Computed values

We ran DFT (r2SCAN) on the potassium iridium oxide K4IrO6 (R-3c) and found that its principal EFG component V_zz at the Ir site is 22.1 ×10²¹ V/m², its EFG asymmetry parameter η at the Ir site is 0.08, its Ir quadrupolar coupling constant C_Q (absolute value) is 435 MHz and its highest Ir NQR frequency is 218 MHz.

We ran HSE06 with spin–orbit coupling on p-type carriers in La4N2S3 (C2/m) and found that its maximum S²σ/τ at room temperature for abs(S) ≥ 100 μV/K is 7.9 ×10¹⁰ W/(m K² s).

When a ZnSnSb2 (101)/AgAlTe2 (101) junction, coincidence cell 2 is calculated with r²SCAN+rVV10, the potential energy step across the interfacial dipole layer is -0.58 eV.

We ran r²SCAN+rVV10 with HSE06 band edges on a C_O center in litharge (PbO) (remark: further charges may be stable) and found that its E_ZPL (electron capture, initial charge +3) is 1.11 eV, its reorganization energy for electron capture by the q = +3 defect is 0.38 eV, its average phonon energy for electron capture in charge state +3 is 67 meV, its classical activation energy for non-radiative electron capture by a centre of charge +3 is 0.35 eV, its photoluminescence peak energy for radiative recombination of a conduction-band electron with the defect in charge state +3 is 0.73 eV and its spectral width of the emission at room temperature (e⁻ capture, initial q = +3) is 0.41 eV.

When OsMnSb2O6 (P21/c) is calculated with r²SCAN+U, the Os quadrupolar coupling constant C_Q (absolute value) is 326 MHz and the highest Os NQR frequency is 184 MHz.

When a F_As center in ZnSrAsF (P4/nmm) is calculated with r²SCAN with HSE06 band edges (remark: further charges may be stable), the (0/+2) transition level above the valence band is 0.20 eV.

We ran DFT (r2SCAN) on the lithium iridium oxide Li2IrO3 (C2/c) and found that its bulk modulus B is 138 GPa. In experiments on Li2IrO3 (C2/m), the bulk modulus is 106 GPa (single crystal, synchrotron single-crystal XRD to 3.8 GPa).

We ran r²SCAN shifted to the HSE06 gap on SrCaCuO3 (Imm2) and found that its ν_d is 10.

When the W-Rh-Ir compound WRh3Ir2 (Pmmn) is calculated with DFT (r2SCAN), the principal EFG component V_zz at the Ir site is 9.87 ×10²¹ V/m², the EFG asymmetry parameter η at the Ir site is 0.22, the Ir quadrupolar coupling constant C_Q (absolute value) is 195 MHz and the highest Ir NQR frequency is 98.2 MHz.

We ran r²SCAN+rVV10 with HSE06 band edges on F-43m GaP(110) on Pnma SnS(100) (remark: this method missed its lab check) and found that its barrier height for holes going from the film to the substrate is 0.08 eV.

We ran r²SCAN+rVV10 with HSE06 band edges on PbI2 (0001) [4H polytype] with a PrCd (100) overlayer (remark: this method failed a lab check: a barrier's change between two metals on one substrate; 4f levels left out) and found that its n-type Schottky barrier is -0.04 eV.

We ran hybrid DFT (HSE06) on the sodium manganese protactinium selenide Na2MnPa2Se6 (C2/m) and found that its calculated minimum direct energy gap is 2.04 eV.

We ran DFT (r2SCAN) on ZrPd9Au2 (P4/mmm) and found that its Au quadrupolar coupling constant C_Q (absolute value) is 19.7 MHz and its highest Au NQR frequency is 9.85 MHz.

When the Ti-V-Mo-Mn compound TiVMoMn (P4mm) is calculated with r²SCAN with spin–orbit coupling, the orbital moment μ_L of Ti for spins parallel to the c axis is -0.021 μ_B, the orbital moment μ_L of Mn for spins parallel to the c axis is 0.010 μ_B and the orbital magnetic moment of titanium with spins along the a axis is -0.015 μ_B.

We ran DFT (r2SCAN) on the 193Ir Mössbauer spectrum of Ni2Rh5Ir2 (P-1) and found that its nuclear quadrupole splitting of Ir is 0.49 mm/s, its principal EFG component V_zz at the Ir site is 2.87 ×10²¹ V/m² and its EFG asymmetry parameter η at the Ir site is 0.82.

We ran DFT (r2SCAN) on the Na-Ir-In compound NaIrIn5 (P4/mmm) and found that its principal EFG component V_zz at the Ir site is 2.20 ×10²¹ V/m² and its EFG asymmetry parameter η at the Ir site is 0.00.

When α-quartz BeF2 (P3121) is calculated with DFT (r2SCAN) (remark: signs depend on the cell's orientation), the ionic contribution to the clamped EO tensor element r11 is -0.01 pm/V and the ionic contribution to the clamped EO tensor element r41 is 0.02 pm/V.

When p-type carriers in AlLaTeO6 (P-31c) is calculated with HSE06 with spin–orbit coupling, the S at carrier concentration 1e+18 cm⁻³ and T = 300 K is 764 uV/K, the S at carrier concentration 1e+19 cm⁻³ and T = 300 K is 566 uV/K, the S at carrier concentration 1e+20 cm⁻³ and T = 300 K is 367 uV/K and the S at carrier concentration 1e+21 cm⁻³ and T = 300 K is 170 uV/K.

We ran G0W0 from r²SCAN, plus r²SCAN's shift by spin-orbit coupling on the rubidium copper zirconium sulfide RbCuZrS3 (Cmcm) (with r2SCAN cell and atomic positions) and found that its calculated minimum direct energy gap is 1.72 eV. In experiments on RbCuZrS3 (Cmcm), the band gap is 1.44 eV (diffuse reflectance).

We ran r²SCAN+rVV10 shifted to the HSE06 gap on the rubidium lithium titanium antimonide Rb2LiTiSb2 (Ibam) and found that its α_dir(589 nm) is 4.3 per μm.

We ran PBE0 on Si on Al's site next to a vacancy of O in θ-Al2O3 (C2/m) and found that its complex binding energy ((Si_Al-V_O)^+1 formed from Si_Al^+1 + V_O^0, energy released on pairing) is 0.40 eV, its complex binding energy ((Si_Al-V_O)^0 formed from Si_Al^0 + V_O^0, energy released on pairing) is 1.16 eV and its complex binding energy ((Si_Al-V_O)^-1 formed from Si_Al^-1 + V_O^0, energy released on pairing) is 1.28 eV.

When the manganese titanium nitride MnTi4N5 (I4/mmm) is calculated with r²SCAN with spin–orbit coupling, the orbital moment μ_L of Mn for spins parallel to the c axis is -0.007 μ_B and the m_orb(Mn) for M ∥ [1 −1 0] is 0.000 μ_B.

When the Ba-Sr-Zn-Ga compound Ba2SrZn2Ga2 (R-3m) is calculated with r²SCAN+rVV10, the principal EFG component V_zz at the Ba site is 2.14 ×10²¹ V/m², the EFG asymmetry parameter η at the Ba site is 0.00, the Ba quadrupolar coupling constant C_Q (absolute value) is 12.2 MHz, the highest Ba NQR frequency is 6.11 MHz, the principal EFG component V_zz at the Sr site is 0.24 ×10²¹ V/m² and the EFG asymmetry parameter η at the Sr site is 0.00.

When a V_S^0 center in cesium lithium niobium sulfide Cs2LiNbS4 (P-1) (Wyckoff position 2i (0.38, 0.06, 0.83), S-rich limit) is calculated with r²SCAN+rVV10, the formation energy without structural relaxation is 4.21 eV and the change in net magnetisation is 0.0 μ_B.